Ru2SrO6 [P-31m, trigonal], (10-11) surface plane, 6.8 Å thick layer by DFT-PBEsol => surface energy 0.7 J/m2
Au8Pd3 [C2/m, monoclinic], neutral gold vacancy defect (site 1 of 4), cell size N_atoms = 33 by DFT-PBEsol => density of states within about 0.4 eV of the Fermi energy 0.352 states/eV per atom
Ba3GeO [Pnma, orthorhombic], (001) surface plane, 7.4 Å thick layer by DFT-HSE06 => computed bandgap 0.3 eV; vs experiment: Ba3GeO (Pnma): optical gap 0.58 eV (at an unstated temperature, by diffuse reflectance, on a polycrystal)
AlAg6Mg [P4/mmm, tetragonal], cadmium on the aluminum site, on 1 of 4 sublattice sites by optPBE-vdW (remark: doubtful: it includes the strain energy of another functional's geometry) => ΔE_sub 0.0 eV
AlAg2Mn2S6 [C2/m, monoclinic] by MACE-MPA-0 (machine-learned potential) => lowest optical phonon frequency at Γ (imaginary shown as negative) 23.43 cm^-1
Ti11SbAl4C8 [Aem2, orthorhombic], distant pair by PET-OMat-S (machine-learned potential) => E(pair) − E(isolated defects) 0.217 eV
ordered In0.25Al0.75As0.5Sb0.5 [Cmm2, orthorhombic], neutral antimony-on-indium antisite defect, 32-atom supercell, elemental reference states by DFT-PBEsol => formation enthalpy 1.4 eV
gamma-molybdenum monocarbide, gold on the molybdenum site, on 1 of 18 sublattice sites by DFT-r2SCAN => density of states within about 0.4 eV of the Fermi energy 0.273 states/eV per atom
Co2Pt3 [I4/mmm], (110) surface, 7.6 Å film by DFT-HSE06 => density of states within about 0.2 eV of the Fermi energy 0.310 states/eV per atom, spin polarization near the Fermi level -17.81 %, maximum local spin moment 2.561 Bohr magnetons
TiP2O6F2 [P-3m1, trigonal], two-dimensional structure, 2-layer by mTASK => harmonic mean of the directional hole effective masses 1.304 mₑ
PdPtTi2Ge2 [Pm, monoclinic], neutral palladium-on-platinum antisite defect (site 3 of 4), 48-atom supercell, elemental reference states by DFT-PBEsol => formation enthalpy 0.7 eV
SnPdSe4 [C2/m, monoclinic], neutral selenium vacancy defect (next to 1 Pd and 2 Sn), 36-atom supercell, elemental reference states by PET-MAD-S 1.6+D3(BJ) (machine-learned potential) => formation enthalpy 1.1 eV